At the RPBE level, NbO3Sr in I4/mcm, tetragonal shows an electronic density of states near the Fermi level (within about 0.2 eV) of 0.258 states/eV per atom.
At the PBEsol level, Ruddlesden-Popper strontium orthostannate in I4/mmm, tetragonal (biaxial ε∥ = +1.2%, (100) plane) (remark: without LO-TO splitting) shows an ω_max(Γ) of 719 cm-1.
At the PBE+D3(BJ) level, TaPtSe4 in P2/m shows a heat of formation of -0.44 eV atom⁻¹.
Experiment gives NbN (P63/mmc) a volume of 10.55 Å³/atom (diffraction). At the r²SCAN level, delta′-NbN in P63/mmc shows a mean atomic volume of 10.7 A^3/atom.
According to PBE, O6RbTe2 in Fd-3m, cubic (lattice fixed to that of KTe2O6) has a bulk modulus B of 103 GPa.
At the GW (G₀W₀@PBE) level, rubidium hexachloroplumbate in Fm-3m, cubic shows a calculated energy gap of 2.87 eV.
Experimentally, MoSSe (P3m1) has a band gap of 1.96 eV (film, 1 layer, 13 K, scanning tunnelling spectroscopy). According to GFN1-xTB (tight binding), MoSSe in P-6m2, hexagonal (biaxial ε∥ = +2%, (0001) plane) (remark: doubtful: it relaxed to a cell whose proportions differ from the given one's by over 8%) has a calculated energy gap of 0.29 eV.
At the PBE level, Hf2N3V in P-3m1, trigonal (biaxial ε∥ = +2.4%, (11-20) plane) shows a mean atomic volume of 11.0 A^3/atom.
According to PBE, Hg2Mg2S3Se in P3m1, trigonal has a crystal density of 5.010 g/cm³, a mean nearest-neighbor separation of 2.527 Å, a lattice parameter a of 4.191 Å, a lattice parameter c of 27.23 Å and an average distance from the Mg site to its 4 nearest neighbors of 2.522 Å.
At the PBE level, Ga3InO6 in Cm, monoclinic shows a shortest In–neighbor distance in the first coordination shell of 2.019 Å and a longest In bond length in the first coordination shell of 2.059 Å.
At the PBEsol level, 2H-silicon carbide in P63mc, hexagonal (from an initial WZ structure) shows an E − EZB of 2.01 meV per atom.
At the PBEsol level, scandium tantalate in Cmc21, orthorhombic shows a calculated min. direct gap of 3.447 eV.
According to revTPSS, BiOSbZn in P4/nmm, tetragonal (P = 3 GPa) has an electronic density of states near the Fermi level (within about 0.2 eV) of 0.286 states/eV per atom.
According to r²SCAN, calcium disulfide in I4/mmm, tetragonal has a mean atomic volume of 24.3 A^3/atom.
At the Stillinger-Weber (force field) level, a sheet of WS2 (+1.5% biaxial strain in its plane) shows a strain energy of 5.978 meV per atom and a mean normal membrane stress (tension positive) of 2.186 N/m.
According to PET-OMat-S (machine-learned potential), GeN8Sn5 in R-3m, rhombohedral (remark: without LO-TO splitting) has an ω_max(Γ) of 710 cm-1.
At the LDA level, chromium nitride in I4/mmm, tetragonal (under uniaxial strain of +2% in the [001] direction) shows a magnetization M of 0.00 μ_B/atom.
According to PET-MAD-S 1.6 (machine-learned potential), AlIn3N6Sc2 in Amm2, orthorhombic (uniaxial [010] strain of +3%, laterally clamped) has a strain energy of 9.359 meV per atom and a tension-positive uniaxial stress of 8.065 GPa.
In the lab, GaN (P63mc) at ambient pressure shows a highest zone-centre phonon of 692 cm⁻¹ (300 K, inelastic x-ray scattering). According to PBE, alpha-gallium nitride (P = 2.5 GPa) (remark: without LO-TO splitting) has an ω_max(Γ) of 666 cm-1.
According to PBEsol, a two-dimensional (2D) nanosheet of Pt2SSe5Sn (in-plane uniaxial ε = +1%, ⊥ shortest lattice translation, other dimensions kept constant) has a calculated min. direct gap of 1.273 eV.
According to LDA, Mn2FeCo in Immm (+2.4% biaxial strain in the (001) plane) has a magnetization M of 1.58 μ_B/atom.
According to r²SCAN+rVV10, Hg2SSe in Amm2, orthorhombic (remark: doubtful: it includes the strain energy of another functional's geometry) has a heat of formation of -0.02 eV atom⁻¹.
According to EAM (force field), AgAu2Pd in F-43m, cubic (remark: without LO-TO splitting) has an ω_max(Γ) of 152 cm-1.
At the PBEsol level, MoNbO5 in Amm2, orthorhombic (biaxial ε∥ = +1%, (010) plane) (remark: doubtful) shows a largest atomic spin magnetic moment of 0.434 μ_B.